Calculated properties

According to r2SCAN meta-GGA, SrTiP2O8 in C2/m, no. 12 has a m*_DOS (electrons) of 8.5 m_0, a NC (300 K) of 6.3e+20 cm⁻³, an E_CB2 − E_CB1 of 0.16 eV, a mh of 2.7 m_0, a valence-band density-of-states effective mass of 6.9 m_0 and an effective density of states in the valence band at 300 K of 4.5e+20 cm⁻³. According to r2SCAN meta-GGA, SrGe2B2O8 in Pnma, no. 62 has a volume per atom of 11.8 Å3/atom. In experiments on it, the volume is 11.79 Å³/atom (293 K, diffraction). According to r²SCAN+rVV10, C24H22CuN4O10S2 in P-1 has a m*_DOS (electrons) of 13 m_0, a NC (300 K) of 1.2e+21 cm⁻³, a separation between the lowest conduction band and the next one of the same spin of 0.62 eV, a ΔE from CBM to opposite-spin CBM of 0.63 eV, a valence-band density-of-states effective mass of 14 m_0 and an effective density of states in the valence band at 300 K of 1.3e+21 cm⁻³. According to r2SCAN meta-GGA, PdRhGe2 in Pmn21, no. 31 has a g(EF) of 0.31 per eV per atom.